First-principles data

compound, symmetry, case, method, remark, calculated smallest direct gap [eV], expt.
ZnSiO3, "C2/m, monoclinic", -, DFT-PBEsol, -, 2.611, -
ScGaN2, "R-3m, rhombohedral", -, HSEsol+SOC, -, 4.176, -
matlockite-type SrFCl, "P4/nmm, tetragonal", -, GW (G₀W₀@PBEsol), -, 8.626, -
Cd3Zn2S5, "R3m, rhombohedral", -1% uniaxial strain parallel to [11-20], DFT-PBE, -, 1.147, -
HfSSe, "Pm, monoclinic", "(001) biaxial strain, ε = -1%", PBE0@PBE, doubtful: the smearing may have much effect on the result, 1.662, -
In2BAlN4, I-4, +2% biaxial strain in the (001) plane, PBEsol+D3, -, 1.426, -
InNbO4, "Cmmm, orthorhombic", "(001) biaxial strain, ε = +2%", GW (G₀W₀@LDA), -, 3.315, -
Na2SeO, "P-6m2, hexagonal", under 5 GPa pressure, HSE06@PBE, -, 1.254, -
SnCdO2, "P2_1/m, monoclinic", fixed SnZnO2 cell, HSE06@PBE, -, 1.540, -
gamma-P3N5, "Imm2, orthorhombic", under 4 GPa pressure, HSE06@PBE, -, 4.703, -
SnGeSi4, P3m1, +0.75% uniaxial strain along [1-100], DFT-HSE06, "doubtful: the step to a band edge, which was taken from another method's bands, may not hold here", 0.784, -
Cs2Ge2Cl3I3, "P-4m2, tetragonal", -, DFT-r2SCAN, -, 0.509, -
SiP, -, free-standing 2D crystal, LAK, -, 2.539, -
orthorhombic MgSiN2, Pna21, -, HSE06+D3(BJ), -, 6.173, "MgSiN2 (Pna21): smallest direct gap 6.35 eV (film, optical transmittance)"
ScSbTe3, -, free-standing 2D crystal, RPBE, doubtful, 0.845, -
BP, "P-6m2, hexagonal", "(0001) biaxial strain, ε = +1%", DFT-r2SCAN, -, 1.013, "BP (F-43m): smallest direct gap 4.25 eV (film, photo- and electroreflectance)"